K2PtBr4 (P4/mmm): theory against experiment

### Formation energy
| source | value | notes |
|---|---|---|
| MACE-MPA-0+D3(BJ) (machine-learned potential) | -1.352 eV/atom | calculated |
| LDA | -1.366 eV/atom | calculated |
| r2SCAN | -1.302 eV/atom | calculated |
| rev-vdW-DF2 | -1.129 eV/atom | calculated |
| PBEsol | -1.234 eV/atom | calculated |
| PET-MAD-S 1.6 (machine-learned potential) | -1.42 eV/atom | calculated |
| r²SCAN+rVV10 | -1.268 eV/atom | calculated |
| PBE | -1.145 eV/atom | calculated |
| HSE06+D3 | -1.265 eV/atom | calculated |
| experiment | -920.5 kJ/mol, or -1.363 eV/atom | formation enthalpy, single crystal, 298 K |
| experiment | -923.4 kJ/mol, or -1.367 eV/atom | formation enthalpy |
| experiment | -915 kJ/mol, or -1.355 eV/atom | formation enthalpy, 298 K |

### Lattice constant c
| source | value | notes |
|---|---|---|
| r2SCAN | 4.334 Å | calculated |
| PBE | 4.481 Å | calculated |
| PBEsol | 4.339 Å | calculated |
| HSE06 | 4.424 Å | calculated |
| experiment | 4.326 Å | cell quoted from ICSD 6063 |